Calculated properties

Crystal & Space group & Case & experimental value & Functional & Remark & n & Linear birefringence \\
\hline
Cr$_{2}$Sr$_{3}$O$_{8}$ & R-3m & using the r2SCAN+U-optimized structure & - & r2SCAN+U with independent particles and r2SCAN+U's gap & at long wavelengths & 2.34 & 0.148 \\
alpha-cesium chloride & - & - & refractive index 1.62 (cubic, single crystal, at 2000 nm, 298 K) & r2SCANh & of the electrons alone, at long wavelengths & 1.63 & 0.000 \\
Y-211 (Y211) & - & - & - & B3LYP & of the electrons alone, at long wavelengths & 2.05 & 0.0706 \\
europium titanate (EuTiO$_{3}$) & Pm-3m & - & - & HSEsol & of the electrons alone, at long wavelengths & 2.74 & 0.000 \\
rock-salt calcium sulfide & - & - & - & DFT (r2SCAN) & of the electrons alone, at long wavelengths & 2.14 & 0.000 \\
grossular (Al$_{2}$Ca$_{3}$Si$_{3}$O$_{12}$) & - & - & refractive index 1.734 (grossular garnet, at 589 nm) & DFT (LDA) & of the electrons alone, at long wavelengths & 1.81 & 0.000 \\
3C-silicon carbide & F-43m & - & refractive index 2.55 (3C, 300 K, infrared); SiC (phase not stated): size of the birefringence 0.043 (visible) & DFT-PBEsol & of the electrons alone, at long wavelengths & 2.66 & 0.000 \\
strontium nitrate (Sr(NO$_{3}$)$_{2}$) & Pa-3 & at the r2SCAN geometry & refractive index 1.587 (powder, at 589 nm, grain immersion) & r2SCAN with independent particles and G0W0's gap, at 589 nm & - & 1.57 & 0.000 \\